Calculated properties

| Crystal | Space group | System | experiment | Functional | Remark | Calculated energy gap [eV] |
|---|---|---|---|---|---|---|
| O6Pb3Te | Cmcm | - | - | LDA | - | 1.03 |
| dimagnesium silicate (Mg2SiO4) | I4/mmm | P = 2.5 GPa | Mg2SiO4 (forsterite, olivine, Pnma) at ambient pressure: band gap 8.8 eV (approximate) | GW (G0W0 from PBE) | - | 5.91 |
| AgLiS | Cmcm | -2% isotropic strain within the (010) plane | - | HSE06@PBE | - | 2.13 |
| LuTiSeO6 | P312 | at 12 GPa | - | PBE | - | 0.00 |
| CuAu-ordered InGaP2 | P-4m2 | - | Ga0.5In0.5P (alloy, F-43m): band gap 1.9 eV (298 K, direct, disordered, lattice-matched to GaAs, spectroscopic ellipsometry) | HSE06 | - | 1.61 |
| manganese dichloride (MnCl2) | C2/m | [100] axis strained uniaxially by +2% | - | rev-vdW-DF2 | - | 1.67 |
| GeSiO4 | Pmn21 | - | - | HSE06@PBE | - | 4.86 |
| Al2Ga4N5P | P3m1 | - | - | HSEsol | - | 0.00 |
| copper indium ditelluride (CuInTe2) | I-42d | - | band gap 1.06 eV | r2SCAN | - | 0.43 |
| LiNi | Pm-3m | - | - | PBE | - | 0.00 |
| AlInO3 | R3c | under uniaxial strain of +1.5% in the [1-100] direction, other dimensions fixed | - | HSE06@PBE | - | 3.93 |
| Co3Ni2Pd2 | R3m | -0.8% isotropic strain within the (0001) plane | - | PBE | - | 0.00 |
| ordered HgS0.5Se0.5 | P3m1 | +2.4% isotropic strain within the (0001) plane | - | PBE+D3(BJ) | - | 0.00 |
| MgO6SrTi2 | I4mm | - | - | revPBE | - | 2.56 |
| ordered AlP0.25As0.25Sb0.5 | Cm | +2% isotropic strain within the (100) plane | - | r2SCAN | - | 0.74 |
| CdZn5S3Se3 | P3m1 | - | - | PBEsol | - | 1.01 |
| Br2InP2V | P-6m2 | (0001) biaxial strain, ε_∥ = +1%, ε_⊥ = 0 | - | PBE+D3(BJ) | - | 0.00 |
| GeSb2Se4 | R-3m | +1.5% isotropic strain within the (0001) plane | - | revPBE+D3(BJ) | - | 0.00 |
| perite BiClO2Pb | - | - | optical gap 2.45 eV (at an unstated temperature, by diffuse reflectance, on a powder) | HSE06@PBE | - | 2.96 |
| 2H-gallium(III) arsenide | - | (0001) biaxial strain, ε_∥ = +3%, ε_⊥ = 0 | unstrained GaAs (F-43m): band gap 1.42 eV (298 K, direct) | PBEsol+D3 | doubtful: the gap is so narrow that the bands may be crossed or inverted | 0.13 |
| Ag5CuSn2 | Pmm2 | under uniaxial strain of -4.5% in the [100] direction, other dimensions fixed | - | PBE | - | 0.00 |
| Cl6HgK2Sn | P4/mmm | - | - | MS2 | - | 0.00 |
| ordered In0.5Al0.5N | P3m1 | - | In0.5Al0.5N (alloy, wurtzite, P63mc): optical gap 2.56 eV (film, sputtered on sapphire, degenerate n-type 10^20-10^21 cm-3, Burstein-Moss shifted) | PBE0@PBE | - | 2.29 |
| F4ScTl | P4/mmm | [001] axis strained uniaxially by +3% | - | PBEsol | - | 4.35 |
| thallium calcium chloride (TlCaCl3) | Pm-3m | - | - | LDA | - | 3.74 |
| GaScN2 | P3m1 | on the lattice of GaAlN2 | - | LDA | - | 3.07 |
| L12 Cu3Pd | Pm-3m | -2% isotropic strain within the (001) plane | unstrained Cu3Pd (Fm-3m): band gap 0 eV (a metal, no gap) | LDA | - | 0.00 |
| ordered Ga1.5Al0.5O3 | R3 | [1-100] axis strained uniaxially by +2.4% | Ga1.5Al0.5O3 (alloy, monoclinic beta, C2/m): band gap 5.15 eV (film, XPS energy loss onset) | TPSS | - | 3.31 |
| FeHfLa2S6 | Fm-3m | - | - | HSEsol | - | 1.40 |
| WMoTe4 | Pm | +3% shear strain between [010] and [001] | - | LDA | - | 0.00 |
| anatase hafnium dioxide | I4_1/amd | - | HfO2 (amorphous): band gap 5.7 eV (electron energy loss spectroscopy) | PBE+SOC | - | 4.32 |
| aluminium oxide (Al2O3) | R3m | [0001] axis strained uniaxially by +2.4% | unstrained Al2O3 (phase not stated): band gap 8.7 eV | GW (G0W0 from PBE) | - | 6.28 |